DFT results

When orthorhombic Ga2InYN4 (Pmmm, #47) (under 5 GPa) is calculated with PW91, the theoretical VBM–CBM gap is 0.0 eV.

When tetragonal FeCuK2H6 (P4/mmm, #123) is calculated with AM05, the theoretical VBM–CBM gap is 0.0 eV.

When trigonal In4TeSe2S (P3m1, #156) is calculated with PET-MAD-S 1.6+D3(BJ) (machine-learned potential), the frequency of the lowest Γ-point optical mode (negative values denote imaginary frequencies) is 19.55 cm-1.

We ran rSCAN on rhombohedral Ru2N (R-3m, #166) ([0001]–[1-100] shear strain: +5.4%) and found that its density of states N(E) averaged over approximately E_F ± 0.2 eV is 1.032 states/eV per atom, its ⟨v_F⟩ is 4.348 10⁵ m/s, its E_strained − E_unstrained is 4.575 meV atom⁻¹ and its stress in shear is 2.207 GPa.

We ran GGA-PBE on cubic Ti4CN3 (Pm-3m, #221) and found that its mean atomic volume is 10 Å3/atom.

We ran MACE-MPA-0 (machine-learned potential) on cubic TaRuBa2O6 (Fm-3m, #225) and found that its mean atomic volume is 14 Å3/atom.

When rhombohedral AlLiSe2 (R-3m, #166) is calculated with DFT-LDA, the formation energy is -1.1 eV atom⁻¹.

We ran PET-OMat-S (machine-learned potential) on hexagonal NbTaN2 (P-6m2, #187) and found that its C44 is 194.2 GPa, its ν (Hill average) is 0.230, its longitudinal sound velocity v_l (polycrystalline) is 7.408 km/s, its speed of sound (shear waves, polycrystal) is 4.385 km/s and its Debye temperature Θ_D from the average sound velocity is 649.7 K.

When trigonal InScN2 (P-3m1, #164) (under uniaxial strain of +2.4% in the [0001] direction) is calculated with HSE, the theoretical minimum direct band gap is 1.889 eV.

When trigonal Zn3MgO4 (P3m1, #156) (-2.4% biaxial strain parallel to (0001)) is calculated with RPBE (remark: doubtful: the differences between the cells may be largely numerical noise or rounding), the directional harmonic mean hole mass ⟨1/m_h*⟩⁻¹ is 0.866 m_0.

We ran EAM (force field) on L1₁-ordered CuPt and found that its mean atomic volume is 13 Å3/atom.

We ran r²SCAN on monoclinic Mo2WGeSi5 (Cm, #8) (under uniaxial strain of -3.6% in the [010] direction) and found that its a-axis length is 12.12 Å, its cell length b is 4.401 Å, its unit-cell parameter c is 4.578 Å, its density ρ is 8.152 g/cm^3, its average nearest-neighbor distance is 2.556 Å and its shortest Ge nearest-neighbour distance is 2.586 Å.

As measured, SnMn3 (P63/mmc) has an ordered moment of 3 μB (for Mn, by neutron diffraction). When hexagonal SnMn3 (P63/mmc, #194) (↑↓↑↓ spin stacking of (0001) planes) is calculated with RPBE, the density of states N(E) averaged over approximately E_F ± 0.2 eV is 0.636 states/eV per atom and the largest single-site spin moment (m_max) is 1.894 μB.

When WC-type VC is calculated with WC, the density of states N(E) averaged over approximately E_F ± 0.2 eV is 0.727 states/eV per atom, the ⟨v_F⟩ is 2.765 10⁵ m/s, the spin polarisation in the vicinity of the Fermi level is -12.25 % and the largest single-site spin moment (m_max) is 0.605 μB.

We ran GGA-PBEsol on hexagonal ZrHfN2 (P-6m2, #187) (-2.4% biaxial strain parallel to (0001)) (remark: without LO-TO splitting) and found that its maximum zone-center phonon frequency (no LO-TO splitting) is 661 cm-1.

We ran PET-OMat-S (machine-learned potential) on tetragonal Ni3PtSi4 (P4mm, #99) and found that its formation energy is -0.5 eV atom⁻¹.

When hexagonal Sn3La5 (P63/mcm, #193) (+3% biaxial strain parallel to (10-10)) is calculated with PW91, the density of states N(E) averaged over approximately E_F ± 0.4 eV is 1.070 states/eV per atom.

We ran r2SCAN+D3(BJ)-ATM on tetragonal NbZrCN (P4/mmm, #123) (ordered, space group P4/mmm, 33% unlike pairs) and found that its density of states N(E) averaged over approximately E_F ± 0.4 eV is 0.362 states/eV per atom and its ΔE relative to the P4mm ordered structure (17% unlike pairs) is -12.79 meV atom⁻¹.

When hexagonal ReMo3S8 (P-6m2, #187) (+3% biaxial strain parallel to (0001)) is calculated with PBE+D3(BJ), the mean atomic volume is 18 Å3/atom.

When TaVO4 (Cmmm) is calculated with r2SCAN+rVV10, the density of states N(E) averaged over approximately E_F ± 0.2 eV is 0.341 states/eV per atom, the spin polarisation in the vicinity of the Fermi level is 99.83 % and the largest single-site spin moment (m_max) is 1.820 μB.

We ran RPBE on ZrGe2SiO8 (C2) and found that its theoretical minimum direct band gap is 4.695 eV.

Experiment gives unstrained MnS2 (Pa-3) a band gap of 2.0 eV (approximate value quoted from Zhou et al.). When orthorhombic MnS2 (Pnnm, #58) (under uniaxial strain of -1.5% in the [100] direction) is calculated with AM05, the theoretical VBM–CBM gap is 0.0 eV.

We ran DFT-LDA on rhombohedral SnCd2Ag4Mg (R-3m, #166) and found that its mean atomic volume is 18 Å3/atom.

When Mn3FeSi4 (R3) is calculated with GGA-PBE, the theoretical VBM–CBM gap is 0.0 eV.

We ran GGA-PBEsol on tetragonal Cd4MgSe5 (I-4m2, #119) (under uniaxial strain of -1% in the [110] direction) and found that its E_strained − E_unstrained is 0.240 meV atom⁻¹ and its stress along the uniaxial loading direction (positive for tension) is -0.243 GPa.

When monoclinic PdZrNb2Si4 (Pm, #6) (at the lattice parameters of Nb2TiPdSi4) is calculated with MS2, the density of states N(E) averaged over approximately E_F ± 0.2 eV is 0.353 states/eV per atom.

When trigonal Zn2SrAs2 (P-3m1, #164) is calculated with GGA-PBE, the formation energy is -0.7 eV atom⁻¹.

We ran PBE+D3(BJ) on trigonal Mo2S3Se (P3m1, #156) and found that its frequency of the lowest Γ-point optical mode (negative values denote imaginary frequencies) is 34.78 cm-1.

When trigonal Zn5MgO6 (P3m1, #156) (+2% biaxial strain in (0001), no Poisson relaxation) is calculated with GGA-PBEsol (remark: doubtful: the differences between the cells may be largely numerical noise or rounding), the electron effective mass m* is 0.17 m_0.

We ran MACE-MPA-0 (machine-learned potential) on tetragonal CaBa3N2O (P4/mmm, #123) and found that its frequency of the lowest Γ-point optical mode (negative values denote imaginary frequencies) is -34.37 cm-1.

When a free-standing 2D crystal of ZrTe2I2 (at the lattice parameters of ThTe2I2) is calculated with GGA-PBEsol (remark: without LO-TO splitting), the maximum zone-center phonon frequency (no LO-TO splitting) is 224 cm-1.

We ran GGA-PBE on a free-standing 2D crystal of SnGeSe2 (isotropic in-plane strain of +2%) (remark: doubtful) and found that its electron effective mass m* is 0.19 m_0.